Simulation summary

Calculations on Ho₂MgGeO₆ in No. 14 with DFT-HSE06 (remark: 4f levels left out) yield a theoretical E_g of 6.67 eV. With DFT-HSE06, we obtain for chalcopyrite AgAlSe2 in I-42d a theoretical min. direct gap of 2.32 eV. Experiment gives it a band gap of 2.7 eV (powder, diffuse reflectance). Calculations on LaHg2 in P6/mmm with PBEsol with the coupling to phonons yield an electronic specific heat coefficient γ of 8.75 mJ/(mol K²). With DFT-r2SCAN, we obtain for Sc2TlS in R-3m an atomic volume of 21.0 Å³ per atom. With strained cells' levels (r2SCAN, without spin-orbit coupling), we obtain for ordered InAs₀.₂₅P₀.₇₅ in No. 38 a deformation potential constant E_1 for electrons of 6.4 eV. With r2SCAN+U with independent particles and r2SCAN+U's gap, at long wavelengths, we obtain for NiV₂O₄(SO₃)₂ in No. 2 (gap: own, wavelength: 564, thickness: 200) a n(0) (IPA) of 2.37 and an independent-particle birefringence Δn in the long-wavelength limit of 0.335. With r2SCAN+rVV10, we obtain for Ca₇Bi₃O₂ in No. 139 a density of 5.25 g/cc, an E_compound − E_competing phases of 55 meV atom⁻¹, a cohesive energy of 4.16 eV atom⁻¹ and a density of states at the Fermi energy of 0.34 per eV per atom. With r2SCAN+rVV10, we obtain for Sr3BiN in Pm-3m a net magnetization of 0.00 Bohr magnetons per atom. With Ziman's formula (on r2SCAN's electron-phonon coupling, with PBEsol's spin-orbit correction), we obtain for Sc4Bi3Se in R-3m (spin-orbit: if heavy) a phonon-limited TCR at 300 K of 0.359 % per K. With Eliashberg theory (on r2SCAN's linear response, with PBEsol's spin-orbit correction), we obtain for HfZr2N in Immm (spin-orbit: if heavy) a superconducting transition temperature from isotropic Eliashberg theory of 0.1 K, an anisotropic Eliashberg T_c (r2SCAN, with any spin-orbit correction) of 0.1 K, an electron-phonon coupling strength of 0.35, an Allen-Dynes logarithmic average frequency ω_ln (r2SCAN, any SOC correction included) of 18.9 meV, a γ (r2SCAN, with SOC correction if any) of 5.65 mJ/(mol K²) and a defect-free London length λ_L calculated with r2SCAN, including the spin-orbit correction if any of 62 nm. With DFT-r2SCAN, we obtain for ZnAlAsSe in No. 160 a BTE-calculated LTC along the a axis at 300 K using r2SCAN of 19.25 W/m·K, a b-axis lattice thermal conductivity at 300 K from the Boltzmann transport equation with r2SCAN of 19.25 W/m·K, a c-axis lattice thermal conductivity at 300 K from the Boltzmann transport equation with r2SCAN of 16.26 W/m·K, a Λ_50 at 300 K (phonon BTE, r2SCAN) of 96.7 nm, a direction-averaged phonon thermal conductivity of the isotopically pure crystal at 300 K from the Boltzmann transport equation with r2SCAN of 19.08 W/m·K and a four-phonon scattering rate of heat-carrying phonons normalized to their total rate at 300 K (Boltzmann equation, r2SCAN functional) of 11.6 %. With r2SCAN+U, we obtain for dichromium pentafluoride in No. 15 an atomic volume of 12.8 Å³ per atom. In experiments on it, the volume is 12.85 Å³/atom (diffraction). Calculations on DyMoB₄ in No. 55 with DFT-r2SCAN yield a BTE-calculated LTC along the a axis at 300 K using r2SCAN of 30.24 W/m·K, a b-axis lattice thermal conductivity at 300 K from the Boltzmann transport equation with r2SCAN of 28.18 W/m·K, a c-axis lattice thermal conductivity at 300 K from the Boltzmann transport equation with r2SCAN of 36.30 W/m·K, a Λ_50 at 300 K (phonon BTE, r2SCAN) of 259.3 nm, a direction-averaged phonon thermal conductivity of the isotopically pure crystal at 300 K from the Boltzmann transport equation with r2SCAN of 34.62 W/m·K and a four-phonon scattering rate of heat-carrying phonons normalized to their total rate at 300 K (Boltzmann equation, r2SCAN functional) of 1.3 %. Calculations on TiV₂C₃ in No. 164 with DFT-r2SCAN yield an enthalpy of formation of -0.69 eV atom⁻¹. With r2SCAN, with independent particles, we obtain for Cu2GeTe3 in Imm2 a k (film, λ = 248 nm) of 1.87 and a film refractive index at 248 nm of 2.08. With DFT-PBEsol, we obtain for CaGaGe in No. 194 a bulk resistivity at room temperature of 61.5 uOhm cm.